DFT results

We ran rVV10 on C14H16N2O6 in P-1, No. 2 (pressurized to 2 GPa) and found that its volume is 7.8 Å³/atom. In the lab, C14H16N2O6 (P-1) at ambient pressure shows a volume of 9.51 Å³/atom (298 K, diffraction). When Pb2 Se1 Te1 in R-3m, No. 166 is calculated with GFN1-xTB (tight binding), the volume is 27.9 Å³/atom. When Cu2 O2 S2 Sr2 Zn1 in I4/mmm, No. 139 is calculated with hybrid DFT (HSE06), the volume is 15.9 Å³/atom. We ran DFT-PBEsol on O2 Te1 U2 in I4/mmm, No. 139 and found that its volume is 18.3 Å³/atom. We ran PET-OMAD-S (machine-learned potential) on magnesium cadmium zinc sulfide (Mg2CdZnS4) in P3m1, No. 156 (P3m1 site ordering, fraction of unlike pairs = 40%) and found that its volume is 22.2 Å³/atom. When CrPt5 intermetallic in P4/mmm, No. 123 ((001) biaxial strain, ε = +1%) is calculated with vdW-DF2 (remark: doubtful), the volume is 16.7 Å³/atom. We ran DFT-PBEsol on Li2Pt2Ga in Immm and found that its volume is 15.4 Å³/atom. When FeCo2Ni2Pt intermetallic in Amm2, No. 38 (Amm2 site ordering, fraction of unlike pairs = 50%) is calculated with EAM (force field), the volume is 11.4 Å³/atom. When NiRhPdGa intermetallic in F-43m, No. 216 ((001) biaxial strain, ε = -2%) is calculated with DFT (LDA), the volume is 12.6 Å³/atom. When Ag5Al2 intermetallic in I4/mmm, No. 139 (pressurized to 2.5 GPa) is calculated with DFT (r2SCAN), the volume is 16.2 Å³/atom. We ran hybrid DFT (HSE06) on Ti5Al4 intermetallic in P63/mcm, No. 193 and found that its volume is 16.0 Å³/atom. When K3SeO4F in I4/mcm is calculated with PET-OMat-S (machine-learned potential), the volume is 18.1 Å³/atom. We ran DFT-PBEsol on Bi1 Na2 S2 Sc1 Se2 in P2/m, No. 10 ((001) biaxial strain, ε = +0.5%) and found that its volume is 23.2 Å³/atom. We ran SevenNet-0 (machine-learned potential) on Cd2 Pb6 S1 Se6 Te1 in I4mm, No. 107 and found that its volume is 29.0 Å³/atom. We ran DFT (r2SCAN) on scheelite-type LuVO4 in I41/a (+0.8% uniaxial strain along [100]) and found that its volume is 11.4 Å³/atom. Experimentally, unstrained LuVO4 (I41/amd) has a volume of 12.80 Å³/atom (298 K, diffraction). When AgGaOS in P21/c is calculated with MACE-MPA-0 (machine-learned potential), the volume is 19.4 Å³/atom. When Pb4H6Cl10Si4 in P-1 (at 1.5 GPa) is calculated with rVV10, the volume is 22.2 Å³/atom. We ran hybrid DFT (HSE06) on lead mercury zinc telluride (PbHg2ZnTe4) in R3m, No. 160 and found that its volume is 36.4 Å³/atom. We ran r2SCAN+D3(BJ) on C4H16B5NO11 in P1, No. 1 ((001) biaxial strain, ε = -0.75%) (remark: doubtful: the cell isn't fully relaxed) and found that its volume is 9.1 Å³/atom. Experiment gives unstrained C4H16B5NO11 (P1) a volume of 9.50 Å³/atom (120 K, diffraction). We ran r2SCAN+rVV10 on PdCo3SiGe3 in Cm (-0.8% biaxial strain in the (100) plane) and found that its volume is 13.2 Å³/atom. When Fe2CoPt3 in Cmmm (at 5 GPa) is calculated with DFT (r2SCAN), the volume is 13.5 Å³/atom. We ran PET-OMat-S (machine-learned potential) on La3Cu7Pd2 intermetallic in R-3m, No. 166 and found that its volume is 17.7 Å³/atom. When Mn5In intermetallic in Cmmm, No. 65 (uniaxial [010] strain of -2%) is calculated with DFT-PBEsol, the volume is 12.2 Å³/atom. When Ti5Mo4Ru intermetallic in P4/mmm, No. 123 is calculated with MACE-MPA-0 (machine-learned potential), the volume is 15.6 Å³/atom. We ran DFT (r2SCAN) on Hf5Fe4Ga in P4/mmm (remark: doubtful) and found that its volume is 16.1 Å³/atom. We ran optPBE-vdW on S3 Sn1 Ta2 Te3 in Cm, No. 8 and found that its volume is 26.4 Å³/atom. When Al7 As3 N1 P3 in R3m, No. 160 is calculated with GFN1-xTB (tight binding), the volume is 20.2 Å³/atom. We ran DFT (r2SCAN) on triclinic BiNbO4 ((010) biaxial strain, ε = +1%) and found that its volume is 13.9 Å³/atom. When unstrained BiNbO4 (P-1) is measured, the volume is 13.55 Å³/atom (diffraction). When scheelite-type KTcO4 in I41/a, No. 88 is calculated with PET-OMat-S (machine-learned potential), the volume is 18.1 Å³/atom. Measurements on it find a volume of 16.99 Å³/atom (diffraction). We ran PET-MAD-S 1.6 (machine-learned potential) on C3 Ge4 Pb1 Si6 in R3m, No. 160 and found that its volume is 17.5 Å³/atom. When In3AlNAs3 in P3m1 (+2.4% biaxial strain in the (0001) plane) is calculated with GFN1-xTB (tight binding), the volume is 23.2 Å³/atom. We ran DFT-PBEsol on Hf2CrPt intermetallic in P4/mmm, No. 123 and found that its volume is 16.7 Å³/atom.